Simulation summary

GGA-PBEsol run on MoTi (#11) finished: λe-ph = 0.675, electronic MFP λe (T = 300 K) = 3.396 nm
GGA-PBEsol run on MoW (#65) finished: λe-ph = 0.344, electronic MFP λe (T = 300 K) = 14.97 nm
r²SCAN run on CaCd (Pm-3m), on the lattice of SrCd finished: λe-ph = 0.530, electronic MFP λe (T = 300 K) = 7.150 nm
r²SCAN run on AlB2-type zirconium diboride (#191), +0.5% biaxial strain in the (10-10) plane finished: λe-ph = 0.129, electronic MFP λe (T = 300 K) = 45.78 nm
r²SCAN run on L12 ScAl3 (Pm-3m) finished: λe-ph = 0.201, electronic MFP λe (T = 300 K) = 22.71 nm
GGA-PBEsol run on NaCl-type tin antimonide finished: λe-ph = 0.610, electronic MFP λe (T = 300 K) = 10.33 nm [experiment: SnSb (alloy, R-3m): electron–phonon coupling constant = 0.52 (by McMillan's formula, inverted McMillan formula)]
GGA-PBEsol run on rock-salt SnAs (Fm-3m), at 4.5 GPa (remark: doubtful) finished: λe-ph = 0.380 [experiment: SnAs (Fm-3m) at ambient pressure: electron–phonon coupling constant = 0.66 (single crystal, by McMillan's formula, inverted McMillan equation from Tc and calorimetric Debye temperature)]
GGA-PBEsol run on B2 ruthenium aluminide finished: λe-ph = 0.353, electronic MFP λe (T = 300 K) = 9.043 nm
GGA-PBEsol run on tungsten finished: λe-ph = 0.304, electronic MFP λe (T = 300 K) = 17.00 nm [experiment: electron–phonon coupling constant = 0.28 (empirical, from tunnelling, Tc and specific heat)]
r²SCAN run on scandium monoselenide (#225), on the lattice of ScS finished: λe-ph = 0.644, electronic MFP λe (T = 300 K) = 4.006 nm
GGA-PBEsol run on PdCd (#187) (remark: doubtful) finished: λe-ph = 0.205
GGA-PBEsol run on rock-salt LaTe (Fm-3m), at 3 GPa (remark: doubtful) finished: λe-ph = 0.419
r²SCAN run on antiperovskite Ca3GeN finished: λe-ph = 0.429, electronic MFP λe (T = 300 K) = 3.792 nm
GGA-PBEsol run on V (Im-3m) (remark: doubtful) finished: λe-ph = 1.678 [experiment: electron–phonon coupling constant = 0.82 (inversion of superconducting tunnelling spectra)]
GGA-PBEsol run on AlCu3 (#223) finished: λe-ph = 0.347, electronic MFP λe (T = 300 K) = 10.48 nm
GGA-PBEsol run on B2 cobalt aluminide finished: λe-ph = 0.064, electronic MFP λe (T = 300 K) = 63.93 nm